Computed values

| Compound | Symmetry | System | Theory | Remark | Result | expt. |
|---|---|---|---|---|---|---|
| Cu3Ag2In | No. 5 | - | optPBE-vdW | - | density of states N(E) averaged over approximately EF ± 0.2 eV 0.301 states/eV per atom | - |
| Al4NP2Sb | No. 25 | - | v2-sregTM | - | density of states N(E) averaged over approximately EF ± 0.2 eV 0.076 states/eV per atom | - |
| Y3TaO7 | No. 63 | under biaxial strain of -2% in the (010) plane | PBEsol | - | volume per atom 12.6 A^3/atom | unstrained Y3TaO7 (C2221): volume = 13.17 Å³/atom (diffraction) |
| La2Te3 | No. 70 | - | PBEsol | - | formation energy -1.48 eV/atom | La2Te3 (I-43d): formation enthalpy = -724 kJ/mol (298 K) |
| KAgPtF6 | No. 149 | (0001)-plane biaxial strain: +2%, cell clamped out of plane | vdW-DF | - | theoretical lowest direct band-gap energy E_dir 2.229 eV | - |
| Co6CdHg2Si3 | No. 65 | - | PBEsol | without LO-TO splitting | ω_max(Γ) 382 cm⁻¹ | - |
| AsTlF6 | No. 148 | - | PET-MAD-S 1.6 (machine-learned potential) | - | volume per atom 15.0 A^3/atom | - |
| Mo2VReS8 | No. 44 | - | rVV10 | - | volume per atom 18.2 A^3/atom | - |
| HfTaSnSe6 | No. 8 | at 4.5 gigapascals | r²SCAN+D3(BJ) | - | theoretical bandgap energy 0.00 eV | - |
| MgAu4In2 | No. 139 | - | HSE06 | - | density of states N(E) averaged over approximately EF ± 0.2 eV 0.267 states/eV per atom | - |
| β-KrF2 | - | - | r²SCAN+rVV10 | - | direction-averaged hole mass mh (harmonic mean) 2.099 m₀ | - |
| Ti2Nb4Ni9 | No. 2 | - | HSE06 | - | theoretical bandgap energy 0.00 eV | - |
| GaAlTe2 | No. 140 | - | r2SCAN | - | theoretical lowest direct band-gap energy E_dir 0.584 eV | - |
| LuYMg6 | P4/mmm | - | PET-OMAD-S (machine-learned potential) | - | shear modulus (VRH average) 16.97 GPa; polycrystalline Young's modulus (Hill) 44.73 GPa; second-order elastic constant C11 56.68 GPa; second-order elastic constant C12 29.25 GPa; second-order elastic constant C13 39.14 GPa; second-order elastic constant C33 41.55 GPa | - |
| C7H6N4Se | No. 2 | - | rVV10 | doubtful | electron band mass 4.87 m₀ | - |
| Nb4Ru5Al | No. 123 | - | PET-OMat-S (machine-learned potential) | - | shear modulus (VRH average) 59.89 GPa; polycrystalline Young's modulus (Hill) 164.7 GPa; second-order elastic constant C11 290.6 GPa; second-order elastic constant C12 184.7 GPa; second-order elastic constant C13 192.3 GPa; second-order elastic constant C33 254.1 GPa | - |
| CdZnO2 | No. 141 | - | r2SCAN | - | volume per atom 11.6 A^3/atom | - |
| Sn2Zn2SeTe3 | No. 156 | - | rev-vdW-DF2 | - | formation energy -0.20 eV/atom | - |
| ZrTaV4 | No. 24 | - | HSE06 | - | theoretical bandgap energy 0.00 eV | - |
| In3AlP2Sb2 | No. 38 | +2% [100] uniaxial strain, lateral dimensions fixed | PET-OMAD-S (machine-learned potential) | - | ΔE vs. the undeformed cell 3.205 meV per atom; stress along the uniaxial loading direction (positive for tension) 1.780 GPa | - |
| TiHg | No. 129 | - | AM05 | - | density of states N(E) averaged over approximately EF ± 0.2 eV 1.126 states/eV per atom; mean Fermi velocity ⟨vF⟩ 2.765 10⁵ m/s; spin polarisation in the vicinity of the Fermi level 14.31 %; highest spin magnetic moment among all atomic sites 0.235 Bohr magnetons | - |
| C2H9N4O4As | Cc | at 1 GPa | r²SCAN+D3(BJ) | - | lowest ω_opt(Γ) (< 0 if imaginary) 39.41 cm⁻¹ | - |
| LuFeC2 | No. 129 | - | r2SCAN | - | formation energy -0.31 eV/atom | - |
| La2Rh3Al | No. 166 | - | r2SCAN | - | B0 117 GPa | - |
| In4Al2P3Sb2As | No. 146 | (10-10)-plane biaxial strain: -2.25%, cell clamped out of plane | PET-OMat-S+D3(BJ) (machine-learned potential) | - | ΔE vs. the undeformed cell 11.60 meV per atom; mean in-plane stress σ∥ (positive = tensile) -3.196 GPa | - |
| SbOBr | No. 129 | under biaxial strain of +4.5% in the (001) plane | r²SCAN+D3(BJ) | - | theoretical lowest direct band-gap energy E_dir 1.692 eV | - |
| 3R graphite (C) | - | ε_[1-100] = +1.2%, uniaxial | rev-vdW-DF2 | - | ΔE vs. the undeformed cell 3.876 meV per atom; stress along the uniaxial loading direction (positive for tension) 11.95 GPa | - |
| Zr4HfVN6 | No. 12 | - | PET-OMat-S (machine-learned potential) | - | volume per atom 13.1 A^3/atom | - |
| LiNbO3-type ZnSnO3 | - | (11-20)-plane biaxial strain: +1.5%, cell clamped out of plane | BEEF-vdW | - | electron band mass 0.16 m₀ | - |
| Ni5Co2Sn | I4/mmm | at 2.5 GPa | PBEsol | - | density of states N(E) averaged over approximately EF ± 0.2 eV 1.006 states/eV per atom; spin polarisation in the vicinity of the Fermi level -50.45 %; highest spin magnetic moment among all atomic sites 1.698 Bohr magnetons | - |
| Cd2Hg2ZnSe5 | I-4m2 | +1% uniaxial strain along [001] | Stillinger-Weber (force field) | - | volume per atom 26.9 A^3/atom | - |
| La4RhAu2In | No. 166 | at 3 gigapascals | r2SCAN | - | density of states N(E) averaged over approximately EF ± 0.2 eV 0.605 states/eV per atom | - |